First-principles data

With PW91, we obtain for the (110) surface of rock-salt InSe (thickness t = 8.4 Å) (remark: doubtful: it includes the strain energy of another functional's geometry) a specific surface energy of 0.21 J/m².
With DFT-PBE, we obtain for the (001) surface of NaCl-type AlAs (thickness t = 13.3 Å) an average nearest-neighbor distance of 2.597 Å, a z_max − z_min of the slab's atomic positions of 10.87 Å and a separation of the closest pair of atoms of 2.552 Å.
Calculations on AsBe2CaP in C2/m with DFT-r2SCAN yield a calculated E_gap of 0.90 eV.
Calculations on an In dopant on a Si site (In_{Si}) in CSi in I-4m2 (-1.2% biaxial strain in the (001) plane, 1/16 doping) with DFT (LDA) (remark: doubtful) yield a total spin moment per cell of 0.250 μ_B and a largest single-site spin moment (m_max) of 0.011 μ_B.
Calculations on the (001) surface of N5Nb3 in Cmcm (thickness t = 10.3 Å) with PW91 yield an E_vac − E_VBM of 4.61 eV.
With PET-OMat-S (machine-learned potential), we obtain for AlCrMo4N6 in R3 a bulk elastic modulus of 311 GPa.
With r²SCAN+D3(BJ), we obtain for an isolated sheet of tetradymite-type Sb2SeTe2 (N = 2 layers) a calculated E_gap of 0.54 eV. Experimentally, bulk Sb2SeTe2 (R-3m) has a band gap of 0.34 eV (296 K, optical transmission).
Calculations on Pd2Pt2SSe6Te in P1 with PET-OMat-S (machine-learned potential) (remark: doubtful: it includes the strain energy of another functional's geometry) yield an E_mix (ref. PtPdSe3S and PtPdSe3Te, both P21) of 0.006 meV/atom.